Task: estimate the r²SCAN result for TlFe2 (space group Cmmm) (remark: not the ground state; doubtful: it includes the strain energy of another functional's geometry).
Answer: formation enthalpy 0.62 eV/atom

Q: What does rev-vdW-DF2 give for FeMnBr6 (space group R3) (+1.2% biaxial strain in the (0001) plane)?
A: The εzz (z normal to the (0001) plane) is -0.567 %.

Task: estimate the LDA result for InAlSn4N2 (space group P-6m2).
Answer: density of states within about 0.2 eV of the Fermi energy 0.347 states/eV per atom

Q: What does GGA-PBEsol give for MnCoGa2 (space group I4/mmm)?
A: The volume per atom is 12.4 Å³ per atom.
In the lab, MnCoGa2 (Fm-3m) shows a volume of 12.47 Å³/atom (diffraction).

Q: What does r²SCAN give for W3GeSi5 (space group Fmm2) (at 8 GPa)?
A: The volume per atom is 13.3 Å³ per atom.

Task: estimate the GGA-PBE result for Mo2WHfN4 (space group C2/m) (+2% biaxial strain in the (001) plane).
Answer: computed band gap 0.00 eV

Q: What does PBE0@PBE give for WMoS2Se2 (space group Cm) (+2.4% shear strain between [010] and [001])?
A: The computed smallest valence-to-conduction band gap at the same k-point is 2.535 eV.
When WMoS2Se2 (alloy, P63/mmc) is measured, the optical gap is 1.74 eV (nanostructure, UV-Vis absorbance).

Q: What does r2SCAN+rVV10 give for Sc2Ga2AlN5 (space group R3m) (on the lattice of Sc2In2AlN5)?
A: The computed band gap is 1.15 eV.